formula	space group	system	functional	remark	result	observed
orthorhombic SiSe2	Ibam	-	MACE-MPA-0+D3(BJ) (machine-learned potential)	-	lowest optical phonon frequency at Γ (imaginary shown as negative) 49.65 cm⁻¹	-
Co5PdNi2	R3m	-	SevenNet-l3i5 (machine-learned potential)	-	stiffness matrix element C44 56.83 GPa; Voigt-Reuss-Hill Poisson ratio ν_VRH 0.322; vL (polycrystal) 5.383 km s⁻¹; transverse elastic wave velocity in the polycrystal 2.760 km s⁻¹; Debye temperature ΘD from the average sound velocity 406.8 K	-
SrCuO6I	P312	-	HSE06	doubtful: the run may have ended in a false, metastable or unconverged electronic or spin state	computed band gap Eg 0.00 eV	-
potassium trichloride	R-3m	-	G0W0+BSE	-	electron–hole binding energy of the lowest direct excitonic state 3.659 eV; first bright exciton energy EX 4.885 eV	-
Hf2NbVN4	P-1	P-1-type order, 80% pairs of dissimilar atoms	HSEsol	doubtful: it includes the strain energy of another functional's geometry	E − E(Cm ordering) -7.875 meV/atom	-
P2Se3	P-3m1	-	vdW-DF3-opt2	-	modulus of rigidity (Hill average) 21.99 GPa; VRH-averaged elastic modulus E 56.17 GPa; stiffness matrix element C11 122.0 GPa; stiffness matrix element C12 32.87 GPa; stiffness matrix element C13 16.22 GPa	-
Nb4Cu3	P6/mmm	-	PBEsol	-	atomic volume 14.9 Å³/atom	-
wurtzite zinc(II) selenide	P6_3mc	-	PBEsol	-	atomic volume 22.4 Å³/atom	volume = 22.39 Å³/atom (diffraction)
BaMn2Si2	I4/mmm	-	r2SCAN	doubtful: it relaxed to a cell whose proportions differ from the given one's by over 8%	atomic volume 20.7 Å³/atom	-
FeIn2	Fddd	-	PET-OMat-S (machine-learned potential)	not the ground state; doubtful: it relaxed to a cell whose proportions differ from the given one's by over 8%	E_f 0.34 eV/atom	-
PtI2Br	C2/c	-2% biaxial strain in the (001) plane	LDA	doubtful: the gap is so narrow that the bands may be crossed or inverted	computed lowest direct band-gap energy E_dir 0.041 eV	-
Ba3Ge4	Immm	under 6 GPa	PBEsol	-	near-Fermi-level density of states (DOS, window half-width ≈ 0.2 eV) 0.507 states/eV per atom	-
Co4Ni3	I4/mmm	-	EAM (force field)	-	modulus of rigidity (Hill average) 71.96 GPa; VRH-averaged elastic modulus E 190.4 GPa; stiffness matrix element C11 303.7 GPa; stiffness matrix element C12 81.28 GPa; stiffness matrix element C13 154.0 GPa; stiffness matrix element C33 227.4 GPa	-
MgMn2Hg2Te5	Cm	spins ferromagnetic	BEEF-vdW	-	maximum local spin moment 4.290 Bohr magnetons	-
AgSc3As2Te2	P-4m2	-	optPBE-vdW	-	atomic volume 29.3 Å³/atom	-
Cd5HgS4Se2	P3m1	-	SevenNet-0 (machine-learned potential)	-	modulus of rigidity (Hill average) 13.79 GPa; VRH-averaged elastic modulus E 37.73 GPa; stiffness matrix element C11 67.05 GPa; stiffness matrix element C12 41.08 GPa; stiffness matrix element C13 34.49 GPa; stiffness matrix element C33 75.26 GPa	-